Computed values

[GGA-PBEsol] trigonal gallium aluminum antimonide (Ga2AlSb3) (P3m1): Voigt–Reuss–Hill shear modulus = 30.40 GPa, Young's modulus (Voigt–Reuss–Hill average) = 76.51 GPa, C11 = 98.66 GPa, C12 = 32.95 GPa, C13 = 26.78 GPa
[GGA-PBEsol] fergusonite YNbO4 (C2/c): Voigt–Reuss–Hill shear modulus = 68.52 GPa, Young's modulus (Voigt–Reuss–Hill average) = 179.1 GPa, Poisson's ratio (Voigt–Reuss–Hill average) = 0.307, vL (polycrystal) = 6.609 km/s, speed of sound (shear waves, polycrystal) = 3.486 km/s
[PET-OMAD-S (machine-learned potential)] cubic potassium tantalum oxide (KTaO3) (Pm-3m): Voigt–Reuss–Hill shear modulus = 119.9 GPa, Young's modulus (Voigt–Reuss–Hill average) = 297.9 GPa, C11 = 428.9 GPa, C12 = 74.64 GPa, C44 = 91.88 GPa, Poisson's ratio (Voigt–Reuss–Hill average) = 0.242; vs measured: shear modulus = 124 GPa, Young's modulus = 316 GPa, C11 = 393.6 GPa, C12 = 102.7 GPa (cubic perovskite, single crystal, Brillouin scattering), C44 = 109 GPa (at room temperature), Poisson's ratio = 0.27
[PET-OMAD-S (machine-learned potential)] rhombohedral mercury cadmium selenide (HgCdSe2) (R3m): Voigt–Reuss–Hill shear modulus = 14.58 GPa, Young's modulus (Voigt–Reuss–Hill average) = 39.93 GPa, C11 = 75.75 GPa, C12 = 41.01 GPa, C13 = 36.07 GPa, C33 = 79.36 GPa
[PET-OMAD-S (machine-learned potential)] SiGe (P3m1): Voigt–Reuss–Hill shear modulus = 45.58 GPa, Young's modulus (Voigt–Reuss–Hill average) = 114.0 GPa, C11 = 144.7 GPa, C12 = 46.81 GPa, C13 = 37.48 GPa, C33 = 151.9 GPa
[PET-OMAD-S (machine-learned potential)] cubic Ba-Li compound Ba3Li (Fm-3m): Voigt–Reuss–Hill shear modulus = 3.37 GPa, Young's modulus (Voigt–Reuss–Hill average) = 8.74 GPa, ω_max(Γ) of the simulation cell = 156.2 cm⁻¹, Poisson's ratio (Voigt–Reuss–Hill average) = 0.297, vL (polycrystal) = 1.787 km/s, speed of sound (shear waves, polycrystal) = 0.961 km/s
[PET-OMAD-S+D3(BJ) (machine-learned potential)] tetragonal InAl2AsSb2 (I-4m2): Voigt–Reuss–Hill shear modulus = 23.19 GPa, Young's modulus (Voigt–Reuss–Hill average) = 61.24 GPa, C11 = 94.29 GPa, C12 = 29.84 GPa, C13 = 46.97 GPa, C33 = 76.03 GPa
[PET-OMAD-S (machine-learned potential)] hcp Sc: Voigt–Reuss–Hill shear modulus = 25.23 GPa, Young's modulus (Voigt–Reuss–Hill average) = 64.48 GPa, C11 = 81.87 GPa, C12 = 30.79 GPa, C13 = 32.78 GPa, C33 = 78.96 GPa; vs measured: shear modulus = 29.1 GPa (α, close-packed hexagonal, 300 K), Young's modulus = 75.5 GPa (296 K, low reliability), C11 = 98.6 GPa (single crystal, 300 K), C12 = 39.7 GPa (single crystal), C13 = 29.4 GPa (295 K, measured values compiled by Hearmon), C33 = 107 GPa (single crystal)
[r²SCAN] cubic beryllium molybdenum oxide (BeMoO4) (F-43m): Voigt–Reuss–Hill shear modulus = 28.73 GPa, Young's modulus (Voigt–Reuss–Hill average) = 77.56 GPa, Poisson's ratio (Voigt–Reuss–Hill average) = 0.350, vL (polycrystal) = 7.244 km/s, speed of sound (shear waves, polycrystal) = 3.483 km/s
[GFN1-xTB (tight binding)] cubic Al4AsP3 (P-43m): Voigt–Reuss–Hill shear modulus = 35.77 GPa, Young's modulus (Voigt–Reuss–Hill average) = 91.62 GPa, ω_max(Γ) of the simulation cell = 379.9 cm⁻¹, energy relative to the composition-weighted average of AlAs and AlP in their F-43m forms = -21.69 meV/atom, Poisson's ratio (Voigt–Reuss–Hill average) = 0.281, Vickers hardness (empirical model) = 5.401 GPa
[GGA-PBEsol] trigonal TiSiC2 (P3m1), ε_[1-100] = +2%, uniaxial: Voigt–Reuss–Hill shear modulus = 76.91 GPa, Young's modulus (Voigt–Reuss–Hill average) = 200.4 GPa, E_strained − E_unstrained = 3.334 meV/atom, uniaxial stress σ (positive in tension) = 4.703 GPa, Poisson's ratio (Voigt–Reuss–Hill average) = 0.303, vL (polycrystal) = 8.687 km/s
[PET-OMat-S (machine-learned potential)] hexagonal TaB2: Voigt–Reuss–Hill shear modulus = 200.4 GPa, Young's modulus (Voigt–Reuss–Hill average) = 489.3 GPa, C11 = 593.9 GPa, C12 = 134.1 GPa, C13 = 197.3 GPa, C33 = 406.7 GPa; vs measured: shear modulus = 228 GPa (powder), Young's modulus = 551 GPa (powder)
[GGA-PBEsol] tetragonal calcium molybdenum oxide (CaMoO4) (I4_1/amd): Voigt–Reuss–Hill shear modulus = 27.59 GPa, Young's modulus (Voigt–Reuss–Hill average) = 74.03 GPa, C11 = 146.6 GPa, C12 = 34.42 GPa, C13 = 46.54 GPa; vs measured: CaMoO4 (I41/a): shear modulus = 40 GPa, Young's modulus = 103 GPa
[GGA-PBEsol] cubic CdSe (F-43m): Voigt–Reuss–Hill shear modulus = 15.37 GPa, Young's modulus (Voigt–Reuss–Hill average) = 41.97 GPa, C11 = 63.72 GPa, C12 = 46.25 GPa, C44 = 22.43 GPa; vs measured: CdSe (F-43m): Young's modulus = 53 GPa (film, on GaSb (211)B substrate, nanoindentation); CdSe (P63mc): shear modulus = 15.3 GPa
[PET-OMat-S (machine-learned potential)] tetragonal hafnium niobium nitride (HfNbN) (P4/nmm): Voigt–Reuss–Hill shear modulus = 99.75 GPa, Young's modulus (Voigt–Reuss–Hill average) = 258.3 GPa, C11 = 327.0 GPa, C12 = 137.9 GPa, C13 = 148.8 GPa, C33 = 365.9 GPa
[GGA-PBEsol] rock-salt CaS (Fm-3m): Voigt–Reuss–Hill shear modulus = 41.85 GPa, Young's modulus (Voigt–Reuss–Hill average) = 102.4 GPa, C11 = 138.7 GPa, C12 = 23.01 GPa, C44 = 33.63 GPa, Poisson's ratio (Voigt–Reuss–Hill average) = 0.223
[GGA-PBEsol] cubic GaSb: Voigt–Reuss–Hill shear modulus = 30.80 GPa, Young's modulus (Voigt–Reuss–Hill average) = 77.08 GPa, C11 = 80.89 GPa, C12 = 37.00 GPa, C44 = 38.66 GPa, Poisson's ratio (Voigt–Reuss–Hill average) = 0.251; vs measured: shear modulus = 35.4 GPa (zincblende, isotropic polycrystal average), Young's modulus = 88 GPa (zincblende, isotropic polycrystal average), C11 = 88.34 GPa (cubic), C12 = 40.4 GPa (cubic, 298 K), C44 = 43.22 GPa (zinc blende, single crystal, 296 K, ultrasound), Poisson's ratio = 0.248 (isotropic average of measured elastic constants)
[GGA-PBEsol] anti-La2O3-type Mg3Sb2: Voigt–Reuss–Hill shear modulus = 18.96 GPa, Young's modulus (Voigt–Reuss–Hill average) = 49.92 GPa, C11 = 76.40 GPa, C12 = 39.54 GPa, C13 = 23.98 GPa, C33 = 81.60 GPa; vs measured: shear modulus = 15.7 GPa (resonant ultrasound spectroscopy), Young's modulus = 41 GPa (approximate value)
[GGA-PBEsol] Al3BN2P2 (P-4m2): Voigt–Reuss–Hill shear modulus = 92.82 GPa, Young's modulus (Voigt–Reuss–Hill average) = 231.3 GPa, C11 = 302.1 GPa, C12 = 45.14 GPa, C13 = 115.3 GPa
[PET-OMAD-S (machine-learned potential)] trigonal MoSi3C4 (P3m1): Voigt–Reuss–Hill shear modulus = 114.6 GPa, Young's modulus (Voigt–Reuss–Hill average) = 291.6 GPa, C11 = 382.2 GPa, C12 = 124.9 GPa, C13 = 109.1 GPa, C33 = 472.7 GPa
[GGA-PBEsol] trigonal HgZnSSe (P3m1): Voigt–Reuss–Hill shear modulus = 19.91 GPa, Young's modulus (Voigt–Reuss–Hill average) = 53.70 GPa, C11 = 79.60 GPa, C12 = 44.56 GPa, C13 = 43.15 GPa, C33 = 118.2 GPa
[GGA-PBEsol] cubic Mg2Ge: Voigt–Reuss–Hill shear modulus = 43.36 GPa, Young's modulus (Voigt–Reuss–Hill average) = 102.2 GPa, C11 = 112.3 GPa, C12 = 23.23 GPa, C44 = 42.58 GPa, Poisson's ratio (Voigt–Reuss–Hill average) = 0.178; vs measured: shear modulus = 46.8 GPa (Voigt average from measured stiffnesses), C11 = 117.9 GPa, C12 = 23 GPa (single crystal, 298 K, adiabatic), C44 = 47 GPa (single crystal, 298 K, adiabatic)
[GGA-PBEsol] cubic lithium zinc cadmium arsenide (Li4ZnCd3As4) (P-43m): Voigt–Reuss–Hill shear modulus = 34.58 GPa, Young's modulus (Voigt–Reuss–Hill average) = 85.62 GPa, ω_max(Γ) of the simulation cell = 329.4 cm⁻¹, energy relative to the composition-weighted average of LiZnAs and LiCdAs in their F-43m forms = 4.520 meV/atom, Poisson's ratio (Voigt–Reuss–Hill average) = 0.238, vL (polycrystal) = 4.393 km/s
[PET-OMAD-S (machine-learned potential)] cubic lithium hydride (LiH) (Fm-3m): Voigt–Reuss–Hill shear modulus = 37.62 GPa, Young's modulus (Voigt–Reuss–Hill average) = 84.55 GPa, C11 = 87.13 GPa, C12 = 12.62 GPa, C44 = 37.86 GPa, Poisson's ratio (Voigt–Reuss–Hill average) = 0.124; vs measured: shear modulus = 35.6 GPa (polycrystal, 298 K, 7Li isotope, ultrasound), Young's modulus = 77.6 GPa (powder, ultrasonic pulse-echo), C11 = 67.2 GPa (298 K, adiabatic, 7Li isotope), C12 = 14.93 GPa (B1, single crystal, 298 K), C44 = 46.04 GPa (single crystal, 298 K, natural Li isotopes, adiabatic), Poisson's ratio = 0.08 (polycrystal, 298 K, 7Li isotope, ultrasound)
[PET-MAD-S 1.6 (machine-learned potential)] tetragonal indium scandium aluminum nitride (InScAl2N4) (I-4): Voigt–Reuss–Hill shear modulus = 80.05 GPa, Young's modulus (Voigt–Reuss–Hill average) = 207.8 GPa, C11 = 241.5 GPa, C12 = 139.7 GPa, C13 = 142.6 GPa, C33 = 211.9 GPa
[GGA-PBEsol] cubic strontium calcium telluride (Sr3CaTe4) (Pm-3m): Voigt–Reuss–Hill shear modulus = 22.58 GPa, Young's modulus (Voigt–Reuss–Hill average) = 56.24 GPa, ω_max(Γ) of the simulation cell = 136.9 cm⁻¹, energy relative to the composition-weighted average of SrTe and CaTe in their Fm-3m forms = 14.49 meV/atom, Poisson's ratio (Voigt–Reuss–Hill average) = 0.245, vL (polycrystal) = 3.720 km/s
[GGA-PBEsol] HgZnTe2 (P-4m2): Voigt–Reuss–Hill shear modulus = 17.57 GPa, Young's modulus (Voigt–Reuss–Hill average) = 46.78 GPa, C11 = 73.40 GPa, C12 = 26.48 GPa, C13 = 39.02 GPa, C33 = 60.64 GPa
[SevenNet-l3i5 (machine-learned potential)] WTiC (R3m) (remark: doubtful: the cell is unstable against strain in DFT): Voigt–Reuss–Hill shear modulus = 67.05 GPa, Young's modulus (Voigt–Reuss–Hill average) = 182.2 GPa, C11 = 311.3 GPa, C12 = 149.7 GPa, C13 = 169.6 GPa, C33 = 344.2 GPa
[GGA-PBEsol] monoclinic copper aluminum gallium oxide (Cu3Al2GaO6) (C2/m): Voigt–Reuss–Hill shear modulus = 74.84 GPa, Young's modulus (Voigt–Reuss–Hill average) = 196.8 GPa, ω_max(Γ) of the simulation cell = 737.1 cm⁻¹, energy relative to the composition-weighted average of CuGaO2 and CuAlO2 in their R-3m forms = 5.408 meV/atom, Poisson's ratio (Voigt–Reuss–Hill average) = 0.315, vL (polycrystal) = 7.073 km/s
[GGA-PBEsol] BeCdSeTe (Pmm2): Voigt–Reuss–Hill shear modulus = 24.03 GPa, Young's modulus (Voigt–Reuss–Hill average) = 63.06 GPa, Poisson's ratio (Voigt–Reuss–Hill average) = 0.312, vL (polycrystal) = 4.003 km/s, speed of sound (shear waves, polycrystal) = 2.093 km/s
[GGA-PBEsol] orthorhombic ZnCdSeTe (Pmm2): Voigt–Reuss–Hill shear modulus = 18.97 GPa, Young's modulus (Voigt–Reuss–Hill average) = 50.63 GPa, Poisson's ratio (Voigt–Reuss–Hill average) = 0.335, vL (polycrystal) = 3.659 km/s, speed of sound (shear waves, polycrystal) = 1.825 km/s
[PET-MAD-S 1.6 (machine-learned potential)] NbWMo2 (Fm-3m): Voigt–Reuss–Hill shear modulus = 95.91 GPa, Young's modulus (Voigt–Reuss–Hill average) = 244.7 GPa, C11 = 318.3 GPa, C12 = 113.5 GPa, C44 = 91.81 GPa, Poisson's ratio (Voigt–Reuss–Hill average) = 0.276